At the DFT-PBE level, rhombohedral Ba2PI (space group #166) shows a volume per atom of 41.0 Å^3/atom.

According to r2SCAN+U, Ag3NiF6 (space group P21/c) has a volume per atom of 13.4 Å^3/atom.

At the DFT-HSE06 level, tetragonal CrCaO2 (space group #123) shows a volume per atom of 12.2 Å^3/atom.

At the r2SCAN+rVV10 level, rhombohedral SmNa3Br6 (space group #148) shows a volume per atom of 30.9 Å^3/atom.

According to DFT-PBE, orthorhombic TaKN2 (space group #33) has a volume per atom of 19.0 Å^3/atom.

At the DFT-r2SCAN level, trigonal MoNbTi (space group #164) shows a volume per atom of 16.7 Å^3/atom.

According to DFT-r2SCAN, AcIr2P2 (space group P4/nmm) has a volume per atom of 17.8 Å^3/atom.

According to DFT-r2SCAN, rhombohedral TaRuNa2O6 (space group #146) has a volume per atom of 12.5 Å^3/atom.

According to DFT-HSE06, orthorhombic BeH2 (space group #21) has a volume per atom of 7.7 Å^3/atom. When BeH2 (Ibam) is measured, the volume is 8.09 Å³/atom (diffraction).

According to r2SCAN+U, triclinic CoSeO3·H2O (space group #2) has a volume per atom of 13.0 Å^3/atom.

At the DFT-r2SCAN level, U3Co9Ni2B4 (space group P6/mmm) shows a volume per atom of 11.5 Å^3/atom.

At the r2SCAN+rVV10 level, KNiBr3 (space group Pnma) shows a volume per atom of 25.5 Å^3/atom.